SbSCl (Pmc2<sub>1</sub>, No. 26); r2SCAN+D4; calculated electronic band gap: 1.86 eV
potassium copper indium telluride (K<sub>4</sub>CuInTe<sub>4</sub>) (I222, No. 23); r2SCAN+rVV10; calculated electronic band gap: 1.45 eV
cesium silver tantalum sulfide (Cs<sub>2</sub>AgTaS<sub>4</sub>) (F222, No. 22); HSE06; calculated electronic band gap: 3.38 eV
potassium copper hafnium selenide (KCuHfSe<sub>3</sub>) (P2<sub>1</sub>/m, No. 11); r2SCAN; calculated electronic band gap: 0.57 eV; vs measured: band gap 1.3 eV (powder, diffuse reflectance)
monoclinic InSe; vdW-DF3-opt2; calculated electronic band gap: 0.55 eV; vs measured: InSe (R3m): band gap 1.22 eV (modulated reflectance at room temperature)
Cu2MnSe4 (I-42d); r2SCAN; calculated electronic band gap: 0.00 eV
tin oxide (Sn<sub>3</sub>O<sub>4</sub>) (P2<sub>1</sub>/c, No. 14); r2SCAN+rVV10; calculated electronic band gap: 2.08 eV; vs measured: Sn3O4 (P21/c): band gap 2.46 eV (powder, nanostructure, UV-vis diffuse reflectance)
cesium silver fluoride (CsAg<sub>2</sub>F<sub>7</sub>) (C2/c, No. 15), no spin; r2SCAN; calculated electronic band gap: 1.48 eV
thallium chromium oxide (TlCrO<sub>2</sub>) (R-3m, No. 166); r2SCAN+U; calculated electronic band gap: 0.00 eV
calcium carbide (Ca<sub>2</sub>C<sub>3</sub>) (C2/m, No. 12); DD-RSH-CAM; calculated electronic band gap: 2.02 eV
NiFeOF3 (P21); r2SCAN+rVV10; calculated electronic band gap: 1.73 eV
magnesium zinc arsenide (MgZn<sub>2</sub>As<sub>2</sub>) (P-3m1, No. 164); HSE06; calculated electronic band gap: 0.69 eV
Hg<sub>3</sub>S<sub>2</sub>Cl<sub>2</sub> (Cmcm, No. 63); r2SCAN; calculated electronic band gap: 2.29 eV; vs measured: Hg3S2Cl2 (I213): band gap 2.56 eV (indirect)
barium strontium chloride (Ba<sub>2</sub>SrCl<sub>6</sub>) (Immm, No. 71); HSE06; calculated electronic band gap: 6.78 eV
hafnium fluoride (HfF<sub>4</sub>) (Pnma, No. 62); HSE06; calculated electronic band gap: 8.34 eV
Tl<sub>3</sub>SbS<sub>4</sub> (I-43m, No. 217); r2SCAN; calculated electronic band gap: 1.66 eV
KCN (Imm2, No. 44); HSE06; calculated electronic band gap: 7.23 eV
cubic BaF<sub>2</sub>; GW (G0W0@r2SCAN); calculated electronic band gap: 10.45 eV; vs measured: band gap 10.5 eV
sodium lead scandium fluoride (NaPbScF<sub>6</sub>) (C2/c, No. 15); r2SCAN; calculated electronic band gap: 4.38 eV
ZrICl<sub>2</sub> (Amm2, No. 38); HSE06; calculated electronic band gap: 0.90 eV
iron scandium oxide (FeSc<sub>2</sub>O<sub>4</sub>) (I4<sub>1</sub>/amd, No. 141); r2SCAN+U; calculated electronic band gap: 2.20 eV
calcium magnesium zinc nitride (CaMgZn<sub>4</sub>N<sub>4</sub>) (P-3m1, No. 164); HSE06; calculated electronic band gap: 1.64 eV
BiTeF (R-3m, No. 166); HSE06; calculated electronic band gap: 1.73 eV
LaScTeO<sub>6</sub> (P312, No. 149); HSE06; calculated electronic band gap: 5.14 eV